Relaxed structures from a DFT study of Mn on Ti's site in TiO2 (I41/amd)

They can include metastable forms and reference structures, such as a clean host or a free molecule. Learned potentials proposed many of the starting structures, and made any amorphous part.

A periodic cell (MnO48Ti23, charge -1, net moment 4 μB), relaxed in HSE06 with forces of up to 0.14 eV/Å left:
72
Lattice="0 0 9.58 -7.5551 7.5551 0 -9.4438 -1.8888 4.79" pbc="T T T"
Ti -3.772 2.828 1.204
Ti -7.558 6.615 1.188
O -5.693 2.83 1.633
O -9.453 6.598 1.611
O -7.568 2.829 3.184
O -3.801 2.84 3.197
O -11.338 6.616 3.171
O -7.556 6.607 3.172
Ti -5.669 -0.941 3.595
Ti -9.448 2.841 3.635
Ti -5.681 2.834 3.595
Ti -9.443 6.626 3.59
O -5.661 0.946 4.014
O -1.889 0.958 3.999
O -13.216 4.721 4.007
O -9.452 4.745 3.987
O -5.672 4.726 4.011
O -9.44 0.943 4.081
O -9.449 -1.031 5.561
O -5.654 -0.95 5.566
O -13.244 2.839 5.565
O -5.657 2.842 5.574
O -9.447 2.919 5.561
O -9.439 6.638 5.551
Mn -9.442 0.943 5.988
Ti -5.67 0.947 5.996
Ti -1.88 0.954 5.987
Ti -13.22 4.721 5.986
Ti -9.439 4.716 5.979
Ti -5.663 4.724 5.987
O -7.47 0.946 6.415
O -11.417 0.951 6.415
O -3.751 0.957 6.422
O -15.105 4.708 6.411
O -11.338 4.744 6.41
O -7.547 4.746 6.402
O -9.443 0.939 7.895
O -5.642 0.93 7.987
O -1.875 0.938 7.974
O -13.221 4.715 7.968
O -9.442 4.715 7.961
O -5.661 4.703 7.961
Ti -11.341 0.95 8.341
Ti -7.547 0.939 8.341
Ti -3.763 0.942 8.385
Ti -15.114 4.725 8.383
Ti -11.331 4.719 8.382
Ti -7.556 4.705 8.381
O -7.552 -0.948 8.795
O -11.324 2.836 8.795
O -7.547 2.819 8.789
O -3.772 2.831 8.805
O -11.316 6.605 8.801
O -7.537 6.586 8.778
O -7.569 4.695 10.343
O -7.571 0.938 10.351
O -3.798 0.936 10.364
O -11.328 0.951 10.352
O -15.111 4.727 10.358
O -11.343 4.718 10.357
Ti -7.568 -0.931 10.778
Ti -11.318 2.817 10.779
Ti -7.564 2.824 10.777
Ti -11.334 6.606 10.777
O -9.438 -0.929 11.205
O -5.671 -0.943 11.199
O -13.218 2.843 11.198
O -9.451 2.828 11.205
O -7.551 -0.945 12.759
O -11.335 2.822 12.76
Ti -9.439 -0.953 13.214
Ti -13.219 2.829 13.173

A periodic cell (MnO48Ti23, charge +3), relaxed in HSE06 with forces of up to 0.12 eV/Å left:
72
Lattice="0 0 9.58 -7.5551 7.5551 0 -9.4438 -1.8888 4.79" pbc="T T T"
Ti -3.936 2.85 1.159
Ti -7.539 6.456 1.235
O -5.685 2.833 1.579
O -9.423 6.664 1.624
O -3.715 2.832 3.082
O -7.54 2.797 3.162
O -7.554 6.54 3.195
O -11.313 6.573 3.174
Ti -9.473 2.855 3.541
Ti -5.653 -0.954 3.595
Ti -5.699 2.825 3.615
Ti -9.44 6.639 3.57
O -5.596 0.944 3.987
O -1.846 0.929 4.02
O -13.215 4.721 4.015
O -5.631 4.702 4.013
O -9.442 0.947 4.068
O -9.438 4.657 4.105
O -5.694 -0.934 5.571
O -9.452 -0.716 5.561
O -9.446 2.594 5.569
O -13.201 2.824 5.572
O -5.724 2.81 5.561
O -9.445 6.631 5.603
Ti -5.498 0.928 5.948
Mn -9.444 0.945 5.99
Ti -1.822 1.005 5.988
Ti -13.22 4.721 5.989
Ti -5.683 4.701 5.988
Ti -9.459 4.885 6.027
O -11.098 0.945 6.415
O -7.797 0.933 6.411
O -3.757 0.959 6.368
O -11.323 4.7 6.402
O -7.578 4.681 6.416
O -15.12 4.753 6.403
O -9.443 0.938 7.906
O -5.727 0.937 7.87
O -1.9 0.961 7.951
O -13.22 4.715 7.958
O -5.683 4.749 7.966
O -9.444 4.782 7.987
Ti -7.53 0.914 8.435
Ti -11.359 0.973 8.433
Ti -3.748 0.955 8.405
Ti -15.102 4.703 8.38
Ti -11.345 4.741 8.381
Ti -7.564 4.698 8.363
O -7.556 -0.957 8.807
O -11.317 2.842 8.807
O -7.581 2.844 8.811
O -3.834 2.832 8.777
O -11.359 6.627 8.801
O -7.551 6.67 8.89
O -3.736 0.967 10.349
O -7.57 0.933 10.351
O -11.329 0.956 10.353
O -15.13 4.706 10.367
O -11.329 4.738 10.366
O -7.564 4.705 10.394
Ti -7.499 -1.004 10.779
Ti -7.611 2.774 10.773
Ti -11.386 2.887 10.776
Ti -11.314 6.626 10.777
O -9.431 -0.925 11.205
O -5.651 -0.927 11.19
O -13.239 2.827 11.189
O -9.455 2.833 11.204
O -7.544 -0.945 12.75
O -11.341 2.822 12.747
Ti -9.417 -0.963 13.131
Ti -13.239 2.847 13.173

A periodic cell (MnO48Ti23, charge +2, net moment 1 μB), relaxed in HSE06 with forces of up to 0.12 eV/Å left:
72
Lattice="0 0 9.58 -7.5551 7.5551 0 -9.4438 -1.8888 4.79" pbc="T T T"
Ti -3.815 2.835 1.19
Ti -7.553 6.6 1.272
O -5.675 2.834 1.627
O -9.452 6.628 1.622
O -3.741 2.846 3.15
O -7.57 2.754 3.196
O -11.332 6.594 3.179
O -7.558 6.592 3.181
Ti -5.677 -0.951 3.598
Ti -5.676 2.814 3.582
Ti -9.456 2.995 3.603
Ti -9.474 6.677 3.604
O -9.517 0.94 4.031
O -5.556 0.945 3.981
O -1.853 0.958 4.008
O -13.207 4.721 4.017
O -9.436 4.743 4.021
O -5.665 4.699 4.021
O -9.432 -0.926 5.588
O -5.729 -0.928 5.577
O -13.228 2.829 5.567
O -9.45 2.818 5.582
O -5.715 2.804 5.576
O -9.448 6.62 5.577
Ti -5.494 0.935 5.939
Mn -9.529 0.94 5.968
Ti -1.817 0.953 5.981
Ti -13.225 4.708 5.989
Ti -5.666 4.702 5.998
O -7.641 0.938 6.096
Ti -9.45 4.734 6.056
O -11.313 0.939 6.352
O -3.735 0.949 6.402
O -15.107 4.712 6.426
O -11.343 4.746 6.413
O -7.55 4.713 6.425
O -9.394 0.939 7.809
O -5.74 0.933 7.876
O -1.881 0.989 7.997
O -13.221 4.695 7.978
O -9.445 4.728 7.971
O -5.662 4.711 7.972
Ti -11.334 0.983 8.347
Ti -3.765 0.952 8.417
Ti -15.091 4.68 8.388
Ti -11.351 4.738 8.393
Ti -7.536 4.658 8.383
Ti -7.543 0.903 8.469
O -7.557 -0.962 8.804
O -11.294 2.824 8.795
O -7.565 2.825 8.804
O -3.819 2.823 8.794
O -11.34 6.614 8.798
O -7.547 6.581 8.816
O -11.277 0.945 10.334
O -7.589 0.932 10.332
O -3.807 0.94 10.349
O -15.106 4.704 10.376
O -11.352 4.718 10.362
O -7.554 4.715 10.385
Ti -7.53 -0.995 10.788
Ti -11.335 2.814 10.774
Ti -7.587 2.861 10.799
Ti -11.321 6.587 10.784
O -9.435 -0.997 11.22
O -5.681 -0.951 11.21
O -13.212 2.805 11.202
O -9.444 2.886 11.207
O -7.569 -0.89 12.783
O -11.316 2.768 12.776
Ti -9.44 -1.115 13.189
Ti -13.221 2.829 13.177

A periodic cell (MnO48Ti23, charge +2, net moment 3 μB), relaxed in DD-RSH-CAM with forces of up to 0.18 eV/Å left:
72
Lattice="0 0 9.58 -7.5551 7.5551 0 -9.4438 -1.8888 4.79" pbc="T T T"
Ti -3.794 2.835 1.131
Ti -7.549 6.439 1.252
O -5.677 2.835 1.612
O -9.425 6.641 1.622
O -3.805 2.829 3.145
O -7.569 2.804 3.165
O -7.558 6.517 3.189
O -11.319 6.61 3.156
Ti -5.64 -0.963 3.581
Ti -9.476 2.851 3.61
Ti -5.732 2.853 3.583
Ti -9.439 6.619 3.594
O -5.658 0.945 4.009
O -1.833 0.959 4
O -13.208 4.721 4.008
O -9.461 4.695 4.041
O -5.658 4.721 4.017
O -9.449 0.907 4.167
O -5.67 -0.946 5.54
O -5.692 2.836 5.55
O -13.232 2.837 5.55
O -9.446 2.829 5.607
O -9.447 6.622 5.55
O -9.441 -0.889 5.85
Ti -5.665 0.936 5.914
Ti -1.919 0.963 5.963
Mn -9.452 1.062 5.995
Ti -13.216 4.722 5.983
Ti -5.655 4.712 5.981
Ti -9.454 4.761 6.002
O -11.302 0.93 6.403
O -7.593 0.923 6.404
O -3.778 0.941 6.392
O -11.336 4.739 6.416
O -15.125 4.754 6.41
O -7.555 4.755 6.425
O -5.639 0.937 7.934
O -13.225 4.714 7.949
O -9.447 1.041 7.971
O -1.881 0.95 7.95
O -9.438 4.746 7.955
O -5.675 4.722 7.956
Ti -7.379 0.939 8.377
Ti -3.717 0.93 8.373
Ti -11.511 0.96 8.391
Ti -15.107 4.722 8.378
Ti -11.337 4.726 8.375
Ti -7.558 4.715 8.351
O -7.601 -0.929 8.786
O -11.296 2.818 8.787
O -7.585 2.821 8.782
O -3.78 2.83 8.799
O -11.324 6.606 8.803
O -7.548 6.677 8.886
O -11.393 0.943 10.335
O -7.506 0.936 10.333
O -3.771 0.94 10.33
O -15.106 4.735 10.339
O -11.317 4.713 10.342
O -7.567 4.682 10.351
Ti -7.513 -0.97 10.765
Ti -11.327 2.841 10.779
Ti -7.565 2.766 10.775
Ti -11.318 6.614 10.765
O -5.655 -0.952 11.191
O -9.438 -0.914 11.233
O -13.223 2.848 11.202
O -9.448 2.784 11.228
O -7.549 -0.942 12.741
O -11.331 2.808 12.745
Ti -9.415 -0.959 13.09
Ti -13.233 2.85 13.161

A periodic cell (MnO48Ti23, charge +1, net moment 2 μB), relaxed in DD-RSH-CAM with forces of up to 0.14 eV/Å left:
72
Lattice="0 0 9.58 -7.5551 7.5551 0 -9.4438 -1.8888 4.79" pbc="T T T"
Ti -3.788 2.838 1.178
Ti -7.558 6.63 1.232
O -5.669 2.845 1.626
O -9.448 6.621 1.634
O -3.741 2.841 3.138
O -7.55 2.801 3.175
O -11.328 6.583 3.167
O -7.557 6.587 3.18
Ti -5.668 -0.953 3.59
Ti -9.463 2.84 3.618
Ti -5.668 2.84 3.578
Ti -9.449 6.608 3.608
O -5.578 0.948 3.992
O -1.86 0.939 4.014
O -13.218 4.728 4.027
O -5.657 4.713 4.033
O -9.524 0.945 4.084
O -9.442 4.694 4.053
O -9.438 -0.911 5.61
O -5.704 -0.929 5.563
O -13.23 2.837 5.553
O -9.445 2.807 5.608
O -5.706 2.817 5.562
O -9.435 6.61 5.565
Ti -5.503 0.944 5.929
Ti -1.825 0.942 5.976
Mn -9.538 0.951 5.953
Ti -13.225 4.713 5.994
Ti -9.444 4.713 6.013
Ti -5.674 4.713 6.002
O -7.612 0.949 6.163
O -11.323 0.946 6.368
O -3.744 0.951 6.398
O -15.111 4.731 6.43
O -11.338 4.737 6.423
O -7.556 4.721 6.433
O -9.399 0.946 7.843
O -5.73 0.941 7.873
O -1.902 0.931 7.961
O -13.223 4.706 7.961
O -9.443 4.736 7.969
O -5.669 4.732 7.962
Ti -3.768 0.936 8.403
Ti -11.321 0.95 8.359
Ti -15.107 4.71 8.385
Ti -11.338 4.718 8.386
Ti -7.556 4.732 8.398
Ti -7.554 0.943 8.472
O -7.557 -0.948 8.815
O -11.306 2.826 8.804
O -7.558 2.844 8.816
O -3.796 2.826 8.802
O -11.352 6.613 8.811
O -7.552 6.637 8.848
O -11.304 0.939 10.324
O -7.563 0.946 10.333
O -3.798 0.942 10.339
O -11.336 4.716 10.35
O -15.117 4.717 10.362
O -7.567 4.73 10.367
Ti -7.542 -0.979 10.795
Ti -11.333 2.826 10.775
Ti -7.568 2.871 10.796
Ti -11.323 6.598 10.782
O -9.437 -0.932 11.234
O -5.672 -0.946 11.211
O -13.224 2.814 11.203
O -9.445 2.831 11.231
O -11.338 2.837 12.745
O -7.56 -0.919 12.758
Ti -9.452 -0.946 13.213
Ti -13.224 2.841 13.169

A periodic cell (MnO48Ti23, net moment 3 μB), relaxed in DD-RSH-CAM with forces of up to 0.11 eV/Å left:
72
Lattice="0 0 9.58 -7.5551 7.5551 0 -9.4438 -1.8888 4.79" pbc="T T T"
Ti -3.753 2.827 1.172
Ti -7.559 6.633 1.222
O -5.668 2.837 1.623
O -9.449 6.614 1.635
O -3.75 2.831 3.134
O -7.548 2.822 3.169
O -11.332 6.593 3.165
O -7.559 6.591 3.177
Ti -5.67 -0.946 3.591
Ti -9.446 2.828 3.622
Ti -5.667 2.841 3.579
Ti -9.451 6.61 3.608
O -5.646 0.948 4.008
O -1.881 0.938 4.014
O -13.216 4.721 4.017
O -5.651 4.721 4.018
O -9.441 0.944 4.099
O -9.442 4.694 4.051
O -9.448 -0.927 5.612
O -5.672 -0.947 5.551
O -13.224 2.834 5.552
O -9.445 2.814 5.614
O -5.669 2.837 5.551
O -9.446 6.611 5.563
Mn -9.442 0.944 5.987
Ti -5.688 0.948 5.963
Ti -1.89 0.94 5.986
Ti -13.22 4.72 5.987
Ti -9.437 4.697 6.013
Ti -5.666 4.719 5.988
O -11.314 0.945 6.364
O -7.574 0.949 6.363
O -3.778 0.949 6.413
O -15.109 4.727 6.425
O -11.334 4.726 6.424
O -7.55 4.73 6.426
O -9.443 0.941 7.872
O -5.693 0.938 7.925
O -1.896 0.945 7.959
O -13.22 4.715 7.957
O -9.439 4.729 7.968
O -5.666 4.727 7.956
Ti -11.33 0.946 8.354
Ti -7.56 0.944 8.354
Ti -3.78 0.939 8.37
Ti -15.108 4.725 8.385
Ti -11.337 4.721 8.387
Ti -7.551 4.724 8.398
O -7.561 -0.942 8.804
O -11.316 2.829 8.805
O -7.553 2.84 8.805
O -3.787 2.829 8.798
O -11.339 6.61 8.807
O -7.55 6.638 8.84
O -11.325 0.942 10.325
O -7.573 0.946 10.323
O -3.786 0.94 10.341
O -15.118 4.727 10.351
O -11.335 4.717 10.35
O -7.561 4.721 10.353
Ti -7.561 -0.939 10.777
Ti -11.322 2.822 10.777
Ti -7.55 2.835 10.775
Ti -11.33 6.61 10.776
O -9.447 -0.928 11.232
O -5.672 -0.936 11.206
O -13.217 2.834 11.206
O -9.442 2.827 11.232
O -7.557 -0.938 12.749
O -11.329 2.816 12.75
Ti -9.444 -0.938 13.202
Ti -13.221 2.837 13.17

A periodic cell (MnO48Ti23, charge -1, net moment 4 μB), relaxed in DD-RSH-CAM with forces of up to 0.13 eV/Å left:
72
Lattice="0 0 9.58 -7.5551 7.5551 0 -9.4438 -1.8888 4.79" pbc="T T T"
Ti -3.779 2.83 1.204
Ti -7.557 6.609 1.19
O -5.695 2.827 1.642
O -9.453 6.602 1.621
O -7.575 2.828 3.176
O -3.811 2.839 3.19
O -11.336 6.624 3.163
O -7.556 6.617 3.164
Ti -5.667 -0.941 3.592
Ti -9.45 2.846 3.631
Ti -5.684 2.833 3.596
Ti -9.442 6.629 3.59
O -5.671 0.944 4.023
O -1.887 0.965 4.01
O -13.218 4.721 4.017
O -5.679 4.725 4.023
O -9.451 4.754 3.995
O -9.441 0.943 4.084
O -9.446 -1.04 5.543
O -9.449 2.929 5.543
O -9.438 6.64 5.543
O -5.655 -0.951 5.554
O -13.241 2.84 5.555
O -5.66 2.843 5.564
Mn -9.443 0.944 5.988
Ti -5.665 0.947 5.995
Ti -1.88 0.954 5.988
Ti -13.221 4.721 5.987
Ti -9.441 4.723 5.98
Ti -5.663 4.725 5.989
O -7.46 0.945 6.432
O -11.428 0.951 6.432
O -3.75 0.957 6.432
O -15.104 4.709 6.42
O -11.34 4.742 6.42
O -7.547 4.738 6.411
O -9.443 0.941 7.892
O -5.632 0.931 7.979
O -1.868 0.942 7.966
O -13.22 4.718 7.959
O -9.442 4.708 7.953
O -5.662 4.699 7.953
Ti -7.542 0.937 8.343
Ti -11.346 0.95 8.342
Ti -3.759 0.943 8.386
Ti -15.114 4.723 8.381
Ti -11.33 4.719 8.382
Ti -7.556 4.702 8.378
O -7.554 -0.948 8.805
O -11.325 2.834 8.805
O -7.551 2.812 8.799
O -3.765 2.831 8.814
O -11.311 6.606 8.813
O -7.541 6.576 8.786
O -7.569 0.937 10.345
O -11.326 0.953 10.346
O -15.112 4.726 10.347
O -11.339 4.719 10.347
O -7.569 4.693 10.333
O -3.792 0.936 10.354
Ti -7.565 -0.934 10.778
Ti -11.322 2.822 10.778
Ti -7.564 2.824 10.778
Ti -11.335 6.607 10.78
O -9.437 -0.93 11.21
O -5.671 -0.943 11.207
O -13.218 2.84 11.208
O -9.452 2.826 11.209
O -7.552 -0.945 12.75
O -11.335 2.824 12.749
Ti -9.438 -0.959 13.211
Ti -13.221 2.829 13.174

A periodic cell (MnO48Ti23, charge +3), relaxed in DD-RSH-CAM with forces of up to 0.19 eV/Å left:
72
Lattice="0 0 9.58 -7.5551 7.5551 0 -9.4438 -1.8888 4.79" pbc="T T T"
Ti -3.959 2.848 1.15
Ti -7.541 6.433 1.245
O -5.698 2.829 1.591
O -9.421 6.651 1.635
O -3.708 2.836 3.054
O -7.543 2.803 3.155
O -7.556 6.542 3.19
O -11.313 6.58 3.165
Ti -9.474 2.848 3.547
Ti -5.653 -0.957 3.593
Ti -5.7 2.829 3.613
Ti -9.443 6.643 3.572
O -5.598 0.946 3.993
O -1.851 0.933 4.027
O -13.217 4.721 4.026
O -5.638 4.704 4.022
O -9.443 0.945 4.066
O -9.441 4.65 4.133
O -9.451 -0.693 5.546
O -5.708 2.809 5.549
O -5.682 -0.932 5.56
O -9.45 2.566 5.552
O -13.21 2.821 5.56
O -9.439 6.643 5.591
Ti -5.476 0.931 5.938
Mn -9.444 0.942 5.99
Ti -1.818 1.011 5.987
Ti -13.22 4.722 5.989
Ti -5.681 4.704 5.989
Ti -9.456 4.908 6.038
O -11.072 0.942 6.428
O -7.824 0.934 6.422
O -3.744 0.96 6.381
O -15.122 4.74 6.415
O -11.32 4.71 6.414
O -7.579 4.69 6.426
O -5.735 0.937 7.841
O -9.444 0.938 7.91
O -1.897 0.961 7.943
O -13.221 4.716 7.948
O -5.684 4.745 7.957
O -9.443 4.784 7.981
Ti -7.537 0.912 8.43
Ti -3.744 0.95 8.404
Ti -11.352 0.974 8.428
Ti -15.098 4.707 8.383
Ti -11.347 4.739 8.384
Ti -7.56 4.693 8.364
O -7.553 -0.956 8.817
O -11.324 2.843 8.816
O -7.579 2.842 8.82
O -3.837 2.831 8.783
O -11.356 6.628 8.81
O -7.549 6.677 8.918
O -7.57 0.93 10.337
O -11.326 0.959 10.339
O -3.747 0.968 10.338
O -15.125 4.705 10.357
O -11.33 4.739 10.356
O -7.567 4.693 10.382
Ti -7.503 -1.001 10.778
Ti -7.618 2.77 10.775
Ti -11.384 2.886 10.776
Ti -11.317 6.626 10.778
O -9.429 -0.925 11.217
O -5.651 -0.933 11.2
O -13.239 2.83 11.199
O -9.458 2.829 11.218
O -7.544 -0.949 12.739
O -11.342 2.829 12.737
Ti -9.416 -0.958 13.135
Ti -13.236 2.849 13.17

A periodic cell (MnO48Ti23, charge +3, net moment 6 μB), relaxed in DD-RSH-CAM with forces of up to 0.12 eV/Å left:
72
Lattice="0 0 9.58 -7.5551 7.5551 0 -9.4438 -1.8888 4.79" pbc="T T T"
Ti -3.934 2.848 1.149
Ti -7.541 6.453 1.245
O -5.701 2.828 1.608
O -9.425 6.651 1.637
O -3.709 2.839 3.082
O -7.548 2.797 3.17
O -7.553 6.512 3.194
O -11.313 6.572 3.158
Ti -9.466 2.836 3.537
Ti -5.645 -0.954 3.59
Ti -5.684 2.822 3.608
Ti -9.435 6.629 3.578
O -5.569 0.942 3.99
O -1.856 0.938 4.016
O -13.217 4.721 4.025
O -5.63 4.703 4.028
O -9.444 0.943 4.117
O -9.452 4.653 4.103
O -5.7 2.813 5.549
O -5.681 -0.937 5.556
O -13.212 2.826 5.557
O -9.435 6.644 5.578
O -9.435 -0.888 5.76
O -9.451 2.774 5.763
Ti -5.51 0.93 5.94
Mn -9.444 0.945 5.987
Ti -1.852 0.979 5.989
Ti -13.221 4.722 5.988
Ti -5.678 4.707 5.988
Ti -9.458 4.878 6.036
O -7.613 0.937 6.212
O -11.275 0.954 6.212
O -3.744 0.953 6.398
O -15.118 4.738 6.419
O -11.325 4.712 6.418
O -7.575 4.689 6.428
O -9.443 0.944 7.857
O -5.734 0.936 7.873
O -13.22 4.717 7.949
O -5.684 4.756 7.95
O -1.894 0.974 7.96
O -9.445 4.812 7.986
Ti -7.553 0.92 8.44
Ti -11.336 0.967 8.439
Ti -3.762 0.955 8.397
Ti -15.102 4.699 8.385
Ti -11.343 4.744 8.386
Ti -7.565 4.705 8.368
O -7.566 -0.954 8.811
O -11.314 2.84 8.811
O -7.582 2.838 8.806
O -3.867 2.834 8.779
O -11.364 6.628 8.816
O -7.546 6.677 8.891
O -7.57 0.937 10.321
O -11.328 0.951 10.321
O -3.749 0.964 10.338
O -15.121 4.713 10.362
O -11.328 4.731 10.362
O -7.568 4.688 10.368
Ti -7.501 -1 10.778
Ti -7.589 2.796 10.776
Ti -11.383 2.885 10.778
Ti -11.319 6.623 10.777
O -9.437 -0.933 11.235
O -5.657 -0.933 11.193
O -13.231 2.828 11.194
O -9.45 2.831 11.235
O -7.546 -0.934 12.745
O -11.339 2.814 12.744
Ti -9.421 -0.947 13.116
Ti -13.243 2.844 13.168

A periodic cell (MnO48Ti23, charge +2, net moment 1 μB), relaxed in DD-RSH-CAM with forces of up to 0.25 eV/Å left:
72
Lattice="0 0 9.58 -7.5551 7.5551 0 -9.4438 -1.8888 4.79" pbc="T T T"
Ti -3.812 2.841 1.187
Ti -7.549 6.616 1.27
O -5.678 2.836 1.636
O -9.45 6.626 1.64
O -3.749 2.838 3.144
O -7.568 2.771 3.188
O -11.333 6.595 3.169
O -7.557 6.598 3.174
Ti -5.667 -0.955 3.597
Ti -5.678 2.816 3.591
Ti -9.463 3.004 3.582
Ti -9.466 6.668 3.596
O -9.526 0.941 4.008
O -5.575 0.94 3.994
O -1.858 0.951 4.017
O -13.212 4.719 4.026
O -9.439 4.743 4.04
O -5.669 4.703 4.03
O -9.436 -0.931 5.56
O -5.703 -0.933 5.566
O -13.241 2.831 5.559
O -9.447 2.796 5.567
O -5.694 2.805 5.563
O -9.445 6.613 5.576
Ti -5.485 0.933 5.936
Mn -9.548 0.964 5.982
Ti -1.816 0.959 5.986
Ti -13.224 4.714 5.992
Ti -5.668 4.702 5.998
O -7.623 0.946 6.096
Ti -9.447 4.751 6.054
O -3.734 0.949 6.414
O -11.328 0.951 6.368
O -15.109 4.724 6.435
O -11.34 4.735 6.426
O -7.55 4.705 6.434
O -9.395 0.95 7.806
O -5.741 0.933 7.87
O -1.877 0.971 7.982
O -13.222 4.7 7.966
O -9.443 4.723 7.965
O -5.661 4.704 7.959
Ti -3.761 0.944 8.415
Ti -11.348 0.97 8.356
Ti -15.092 4.684 8.393
Ti -11.35 4.728 8.39
Ti -7.541 4.651 8.388
Ti -7.539 0.906 8.48
O -7.561 -0.959 8.815
O -11.308 2.827 8.808
O -7.561 2.82 8.819
O -3.802 2.821 8.807
O -11.338 6.614 8.809
O -7.548 6.571 8.823
O -11.278 0.941 10.324
O -7.581 0.931 10.327
O -3.805 0.939 10.339
O -15.102 4.704 10.367
O -11.349 4.716 10.354
O -7.551 4.715 10.371
Ti -7.535 -0.995 10.792
Ti -11.341 2.826 10.773
Ti -7.571 2.872 10.805
Ti -11.331 6.593 10.783
O -9.435 -0.998 11.217
O -5.679 -0.953 11.217
O -13.211 2.809 11.212
O -9.443 2.89 11.222
O -7.571 -0.911 12.768
O -11.319 2.787 12.767
Ti -9.439 -1.134 13.185
Ti -13.226 2.828 13.179

A periodic cell (MnO48Ti23, charge +3), relaxed in HSE06 with forces of up to 0.21 eV/Å left:
72
Lattice="0 0 9.58 -7.5551 7.5551 0 -9.4438 -1.8888 4.79" pbc="T T T"
Ti -3.795 2.844 1.119
Ti -7.54 6.43 1.231
O -5.67 2.833 1.584
O -9.424 6.656 1.606
O -3.803 2.833 3.146
O -7.559 2.785 3.169
O -7.56 6.498 3.188
O -11.306 6.59 3.16
Ti -9.481 2.84 3.508
Ti -5.634 -0.964 3.58
Ti -5.725 2.842 3.59
Ti -9.433 6.639 3.558
O -5.632 0.94 3.995
O -1.823 0.957 3.978
O -13.214 4.721 3.991
O -5.65 4.717 4
O -9.456 4.639 4.087
O -9.443 0.945 4.209
O -5.653 -0.951 5.551
O -13.247 2.84 5.55
O -5.691 2.832 5.552
O -9.443 6.659 5.564
O -9.44 -0.884 5.86
Ti -5.64 0.934 5.911
O -9.446 2.772 5.88
Ti -1.909 1.028 5.976
Ti -13.221 4.722 5.974
Ti -5.67 4.706 5.968
Ti -9.459 4.905 6.02
Mn -9.441 0.945 6.051
O -7.589 0.932 6.397
O -3.774 0.949 6.375
O -11.302 0.957 6.394
O -11.321 4.679 6.389
O -7.577 4.689 6.398
O -15.125 4.773 6.39
O -5.641 0.936 7.938
O -13.221 4.716 7.945
O -9.445 0.935 8
O -1.883 0.981 7.957
O -5.69 4.734 7.952
O -9.439 4.825 7.98
Ti -7.391 0.922 8.373
Ti -3.723 0.933 8.378
Ti -11.498 0.966 8.37
Ti -15.106 4.714 8.374
Ti -11.339 4.726 8.373
Ti -7.568 4.699 8.352
O -7.603 -0.94 8.775
O -11.274 2.825 8.776
O -7.609 2.82 8.77
O -3.796 2.836 8.783
O -11.339 6.613 8.788
O -7.541 6.691 8.873
O -7.51 0.93 10.338
O -3.764 0.945 10.339
O -11.391 0.959 10.338
O -15.13 4.726 10.347
O -11.324 4.719 10.345
O -7.566 4.674 10.356
Ti -7.512 -0.981 10.766
Ti -7.523 2.75 10.766
Ti -11.375 2.867 10.766
Ti -11.33 6.624 10.755
O -5.657 -0.952 11.176
O -9.436 -0.9 11.224
O -9.453 2.804 11.229
O -13.234 2.851 11.175
O -11.346 2.803 12.749
O -7.539 -0.924 12.751
Ti -9.406 -0.951 13.086
Ti -13.254 2.853 13.157

A periodic cell (MnO48Ti23, charge +3, net moment 2 μB), relaxed in DD-RSH-CAM with forces of up to 0.17 eV/Å left:
72
Lattice="0 0 9.58 -7.5551 7.5551 0 -9.4438 -1.8888 4.79" pbc="T T T"
Ti -3.798 2.843 1.119
Ti -7.537 6.421 1.237
O -5.671 2.832 1.591
O -9.422 6.636 1.614
O -3.809 2.836 3.133
O -11.31 6.593 3.149
O -7.562 2.795 3.15
O -7.558 6.503 3.184
Ti -9.481 2.848 3.491
Ti -5.638 -0.966 3.582
Ti -5.729 2.841 3.586
Ti -9.434 6.643 3.551
O -5.635 0.94 4.001
O -1.838 0.964 3.986
O -13.221 4.719 4.004
O -5.654 4.714 4.012
O -9.455 4.644 4.105
O -9.443 0.958 4.2
O -5.651 -0.953 5.543
O -13.232 2.836 5.544
O -5.704 2.827 5.54
O -9.444 6.671 5.549
O -9.433 -0.909 5.843
Ti -5.628 0.929 5.91
O -9.444 2.793 5.881
Mn -9.437 0.96 6.047
Ti -1.903 1.03 5.976
Ti -13.22 4.719 5.979
Ti -5.676 4.704 5.967
Ti -9.457 4.932 6.031
O -11.29 0.939 6.405
O -7.611 0.904 6.399
O -3.774 0.95 6.383
O -15.123 4.741 6.405
O -11.315 4.699 6.404
O -7.58 4.704 6.403
O -5.64 0.935 7.919
O -1.879 0.977 7.947
O -13.22 4.719 7.94
O -5.688 4.733 7.941
O -9.444 0.964 8.012
O -9.439 4.829 7.978
Ti -7.568 4.695 8.348
Ti -7.373 0.917 8.389
Ti -3.72 0.931 8.374
Ti -11.52 0.964 8.38
Ti -15.103 4.711 8.377
Ti -11.341 4.728 8.376
O -7.587 -0.94 8.788
O -11.297 2.822 8.784
O -7.595 2.812 8.773
O -3.795 2.833 8.791
O -11.337 6.616 8.797
O -7.54 6.686 8.887
O -7.49 0.929 10.329
O -3.764 0.944 10.328
O -11.403 0.959 10.333
O -15.126 4.728 10.341
O -11.332 4.715 10.337
O -7.558 4.67 10.333
Ti -7.509 -0.984 10.77
Ti -7.52 2.756 10.755
Ti -11.382 2.867 10.765
Ti -11.327 6.623 10.756
O -5.655 -0.958 11.19
O -9.438 -0.898 11.234
O -13.239 2.845 11.187
O -9.451 2.807 11.226
O -7.548 -0.932 12.744
O -11.342 2.817 12.735
Ti -9.407 -0.95 13.095
Ti -13.254 2.85 13.16
